compound	space group	case	functional	remark	maximum zone-center phonon frequency (no LO-TO splitting) [cm^-1]	measured
VSiC2	P3m1	-	PET-MAD-S 1.6 (machine-learned potential)	without LO-TO splitting	822	-
alpha-cristobalite silica	P4_12_12, tetragonal	-	PET-OMAD-S (machine-learned potential)	without LO-TO splitting	1165	highest zone-centre phonon 1196 cm⁻¹ (powder, infrared spectroscopy)
ordered Zn0.5Hg0.5Se0.5Te0.5	P3m1, trigonal	in the unit cell of CdHgSeTe	GGA-PBEsol	without LO-TO splitting	173	-
rock-salt germanium carbide	Fm-3m, cubic	+3% biaxial strain parallel to (001), zero out-of-plane strain	GGA-PBEsol	without LO-TO splitting	261	-
MoSnS4	P-6m2, hexagonal	-	PBE+D3(BJ)	without LO-TO splitting	426	-
PbSiGe2	P3m1, trigonal	-	GGA-PBE	without LO-TO splitting	347	-
ordered Hf0.5Zr0.5	P-6m2, hexagonal	biaxial ε_∥ = -1.5%, (0001) plane	GGA-PBEsol	without LO-TO splitting	139	-
FeCo2Ni	P4/mmm	-	DFT-LDA	without LO-TO splitting	296	-
wurtzite Si0.5Ge0.5	-	biaxial ε_∥ = -2.4%, (11-20) plane	Tersoff (force field)	without LO-TO splitting	472	Si0.5Ge0.5 (diamond-type random alloy, Fd-3m): highest zone-centre phonon 490 cm⁻¹ (film, 300 K, Raman scattering)
1T-niobium ditelluride	P-3m1, trigonal	biaxial ε_∥ = -3%, (0001) plane	PBE+D3(BJ)	without LO-TO splitting	270	unstrained NbTe2 (monoclinic distorted 1T, C2/m): highest zone-centre phonon 254.1 cm⁻¹ (Raman spectroscopy)
Al5GaP6	P31m	-0.8% biaxial strain in the (0001) plane	GGA-PBE	without LO-TO splitting	436	-
HfTi2C3	P-3m1	-	GGA-PBE	without LO-TO splitting	680	-
B3PAs2	Imm2, orthorhombic	biaxial ε_∥ = +1.6%, (100) plane	r²SCAN	without LO-TO splitting	745	-
tetragonal tungsten disilicide	I4/mmm, tetragonal	uniaxial [001] strain of -2%	GGA-PBEsol	without LO-TO splitting	476	WSi2 (I4/mmm): highest zone-centre phonon 450 cm⁻¹ (film, Raman scattering)
ordered Ga0.25Al0.75As	Amm2, orthorhombic	+2.4% biaxial strain parallel to (100), zero out-of-plane strain	PET-MAD-S 1.6 (machine-learned potential)	without LO-TO splitting	363	-
ordered CaZr0.5Ti0.5O3	R3m, rhombohedral	-	rigid-ion Morse (force field)	doubtful; without LO-TO splitting	994	-
zinc germanium nitride	R3m, rhombohedral	biaxial ε_∥ = -1.6%, (0001) plane	GGA-PBE	without LO-TO splitting	735	unstrained ZnGeN2 (Pna21): highest zone-centre phonon 785.9 cm⁻¹ (single crystal, polarized micro-Raman)
zinc-blende mercury selenide	-	biaxial ε_∥ = -0.75%, (001) plane	Stillinger-Weber (force field)	without LO-TO splitting	218	unstrained HgSe (F-43m): highest zone-centre phonon 133 cm⁻¹ (90 K, Raman scattering)
Ta3ZrSi4C8	I-4m2, tetragonal	-	PET-OMAD-S (machine-learned potential)	without LO-TO splitting	770	-
RuRhGa2	P4/mmm	-	PET-OMat-S (machine-learned potential)	without LO-TO splitting	244	-
TiS2	-	sheet	GGA-PBEsol	without LO-TO splitting	381	-
ferroelectric lithium niobate	-	uniaxially strained by -3% along [1-100], zero transverse strain	GGA-PBEsol	without LO-TO splitting	886	unstrained LiNbO3 (R-3): highest zone-centre phonon 738 cm⁻¹ (powder, Raman scattering)
zinc-blende indium antimonide	F-43m, cubic	biaxial ε_∥ = -1%, (111) plane	PBE+D4	without LO-TO splitting	179	unstrained InSb (F-43m): highest zone-centre phonon 184.8 cm⁻¹
CdZnTe2	P3m1	+0.5% biaxial strain in the (0001) plane	bond-order (force field)	without LO-TO splitting	224	-
lithium hafnate	C2/m, monoclinic	biaxial ε_∥ = +2%, (001) plane	DFT-LDA	without LO-TO splitting	648	-
Al2GaCu2	P3m1, trigonal	-	MACE-MPA-0 (machine-learned potential)	without LO-TO splitting	306	-
Al2AsSb	R3m	-	PET-OMAD-S (machine-learned potential)	without LO-TO splitting	349	-
PbMgSSe	P3m1, trigonal	-	GGA-PBEsol	without LO-TO splitting	321	-
zinc metasilicate	C2/m, monoclinic	uniaxially strained by +3% along [010], zero transverse strain	r²SCAN	without LO-TO splitting	908	-
ordered SnS0.5Se0.5	P4/mmm, tetragonal	-	WC	without LO-TO splitting	100	-
HgCd5STe5	Cm, monoclinic	-	Stillinger-Weber (force field)	without LO-TO splitting	340	-
Hf2LaKSe6	P4/mmm, tetragonal	-	GGA-PBEsol	without LO-TO splitting	271	-